crystal  symmetry  system  theory  remark  result  measured
AlNi2Te  P4/nmm  -  r2SCAN+rVV10  -  shear modulus 26 GPa; Young's modulus 67 GPa  -
AlH12IrY2 (01-15)  R3m  -  DFT-r2SCAN  may be polar  surface energy 0.69 J/m²  -
Ru2TiSn  P63/mmc  -  r2SCAN+rVV10  without scattering by electrons; metallic, and in good metals electrons carry most of the heat; the lattice part leaves out scattering by electrons, so may be too high  lattice thermal conductivity along a at 300 K by the Boltzmann equation in r2SCAN 4.23 W/(m K); lattice thermal conductivity along b at 300 K by the Boltzmann equation in r2SCAN 4.23 W/(m K); lattice thermal conductivity along c at 300 K by the Boltzmann equation in r2SCAN 3.58 W/(m K); mean lattice thermal conductivity with one isotope of each element at 300 K by the Boltzmann equation in r2SCAN 4.06 W/(m K); lattice thermal conductivity in its best direction at 300 K by the Boltzmann equation in r2SCAN 4.23 W/(m K)  -
Li2Rh3As  P-3m1  -  DFT-r2SCAN  -  net moment 0.00 μB per atom  -
ordered Ga0.5Al0.5Bi  I-42d  -  r2SCAN+rVV10, with independent particles  -  film's extinction coefficient k at 365 nm 2.78; film's refractive index n at 365 nm 4.09  -
K2NiF4-type O4Sr2Ti  -  -  DFT-r2SCAN  -  electronic permittivity 4.55; lowest optical vibration at Γ 117 cm⁻¹; highest vibration at Γ, with the longitudinal shift 727 cm⁻¹; lowest polar vibration 135 cm⁻¹; static birefringence 4.62  electronic permittivity = 4.5 (powder, infrared reflectivity fit)
ScV2MoC3H  R3m  -  DFT-PBEsol  -  logarithmic mean energy of the phonons that couple 39.4 meV; London penetration depth without defects 86 nm; coherence length without defects 20 nm; spread of the superconducting gap over the Fermi surface 54 %; product of λ and the phonons' mean square energy 2080 meV²  -
Au11Ga20K  P4mm  -  r2SCAN+rVV10  -  net moment 0.00 μB per atom  -
O7Sb2Si2  Fdd2  -  DFT-r2SCAN  -  bulk modulus 26 GPa  -
O6SZn7  P21  temperature: 300  DFT-HSE06  -  mean lattice thermal conductivity with one isotope of each element at 300 K by the Boltzmann equation in HSE06 19.87 W/(m K); share of the heat-carrying phonons' scattering that is by four-phonon collisions at 300 K by the Boltzmann equation in HSE06 8.5 %; free path beyond which half of the heat is carried at 300 K by the Boltzmann equation in HSE06 202.8 nm  -
chalcopyrite Sb2SiZn  -  -  DFT-r2SCAN  -  density 5.10 g/cm³; energy above competing phases 45 meV/atom; cohesive energy 2.84 eV/atom  -
Al4Mg3N6  P-3m1  -  DFT-r2SCAN  -  bulk modulus 161 GPa  -
LiCa3Mg5P5S  P3m1  gap: G0W0, wavelength: 589, thickness: 500  DFT-r2SCAN  -  computed Kane energy of the transition across the least direct gap 0.00 eV  -
FeSbO4  Cmmm  -  r2SCAN+U  -  computed band gap with spin-orbit coupling 2.33 eV  -
Al15As20BIn4 (100)  P1  -  r2SCAN+rVV10  -  surface energy 0.83 J/m²  -
BiITe  F-43m  temperature: 300  DFT-HSE06  -  lattice thermal conductivity along c at 300 K by the Boltzmann equation in HSE06 0.59 W/(m K)  BiITe (P3m1): thermal conductivity = 1 W/(m K) (polycrystal, 300 K, less the electrons' part, laser flash with Dulong-Petit heat capacity)